First-principles data

Within LAK, In4BP5 (I-4m2, no. 119) is found to have a volume of 23.4 Å³/atom.
Within hybrid DFT (HSE06), Ta2SnO6 (C2/c) is found to have a volume of 13.0 Å³/atom. As measured, Ta2SnO6 (Cc) has a volume of 12.85 Å³/atom (diffraction).
Within r2SCAN+rVV10, Sr4Hg5La (P4/mmm, no. 123) is found to have a volume of 30.1 Å³/atom.
BaSeP2O8 (C2/m) was studied in DFT (PBEsol), where its volume equals 13.8 Å³/atom.
Within GFN1-xTB (tight binding), Ge3C2 (I-4m2, no. 119) (at p = 2 GPa) is found to have a volume of 15.0 Å³/atom.
C4H8N3O4As (P1) was studied in HSE06+D3, where its volume equals 9.8 Å³/atom.
Within MACE-MPA-0 (machine-learned potential), SrCoHgGa2 (P4/mmm) is found to have a volume of 22.0 Å³/atom.
Within DFT (PBEsol), TaAl5 (R32) is found to have a volume of 16.0 Å³/atom.
Within hybrid DFT (HSE06), SrLiP (P63/mmc) is found to have a volume of 22.1 Å³/atom.
Within vdW-DF2, Mg6SnAl (P4/mmm, no. 123) ((100) biaxial strain, ε = +1.5%) is found to have a volume of 23.2 Å³/atom.
Within DFT (PBEsol), BaCr2O5 (Pmmn, no. 59) ([001] axis strained uniaxially by +1.5%) is found to have a volume of 13.9 Å³/atom.
BeHg3S4 (P-43m, no. 215) was studied in DFT-LDA, where its volume equals 21.4 Å³/atom.
HfMoSiC3 (P3m1) was studied in PET-OMat-S (machine-learned potential), where its volume equals 13.1 Å³/atom.
Yb2H3Br (P-3m1) was studied in DFT (PBEsol), where its volume equals 13.4 Å³/atom.
Within DFT (PBEsol), ZnSiPBi (Cc, no. 9) is found to have a volume of 23.6 Å³/atom.
A15 V3Pt (Pm-3n, no. 223) (at p = 1.5 GPa) was studied in TM, where its volume equals 13.6 Å³/atom. In experiments on V3Pt (Pm-3n) at ambient pressure, the volume is 13.95 Å³/atom (diffraction).
Within hybrid DFT (HSE06), Sc4Mn4PbSi3 (I4mm, no. 107) (ferromagnetic (101) sheets with alternating magnetization) is found to have a volume of 18.8 Å³/atom.
In5As2P2Sb (P1) (P1 order with 56% unlike pairs) was studied in hybrid DFT (HSE06), where its volume equals 28.4 Å³/atom.
Within DFT (r2SCAN), pyrite iridium dioxide (at p = 10 GPa) is found to have a volume of 9.5 Å³/atom. Experiment gives IrO2 (P42/mnm) at ambient pressure a volume of 10.68 Å³/atom (diffraction).
ZrTaSi3C5 (Cm, no. 8) was studied in DFT (r2SCAN), where its volume equals 12.2 Å³/atom.
FeSi5 (I4/mcm, no. 140) ((001) biaxial strain, ε = -1%) was studied in DFT (r2SCAN), where its volume equals 12.7 Å³/atom.
Within DFT (PBEsol), Mo2Ru3 (P3m1, no. 156) ([0001] axis strained uniaxially by +0.75%) is found to have a volume of 14.2 Å³/atom.
CaSe (P63/mmc) was studied in TM, where its volume equals 26.2 Å³/atom.
Within r2SCAN+rVV10, Ca2Ni3Ga (R-3m, no. 166) is found to have a volume of 15.9 Å³/atom.
Ba3Sr3Zn2CdGa3 (Imm2) was studied in DFT (PBEsol), where its volume equals 30.5 Å³/atom.
Within DFT (PBEsol), Ba3SnBr2 (Immm, no. 71) is found to have a volume of 38.9 Å³/atom.
Within r2SCAN+D3(BJ), WTa2S4Se2 (P-6m2) (-3% biaxial strain in the (0001) plane) is found to have a volume of 19.2 Å³/atom.
xenon (P6_3/mmc, no. 194) was studied in rVV10, where its volume equals 54.2 Å³/atom.
Within hybrid DFT (HSE06), scheelite-type lead(II) tungstate (I4_1/a, no. 88) ([001] axis strained uniaxially by +0.5%) is found to have a volume of 15.3 Å³/atom. When unstrained PbWO4 (I41/a) is measured, the volume is 14.89 Å³/atom (diffraction).
Within PET-OMAD-S (machine-learned potential), CoCuAl2 (I4/mmm) is found to have a volume of 12.0 Å³/atom.
Within DFT (PBEsol), ilmenite-type LN ([1-100] axis strained uniaxially by +1.5%) is found to have a volume of 11.1 Å³/atom. In the lab, unstrained LiNbO3 (R-3) shows a volume of 11.26 Å³/atom (diffraction).
Within DFT (r2SCAN), A-type Y2O3 (P-3m1) (-3% uniaxial strain along [11-20]) is found to have a volume of 13.5 Å³/atom. Measurements on unstrained Y2O3 (Ia-3) find a volume of 14.87 Å³/atom (diffraction).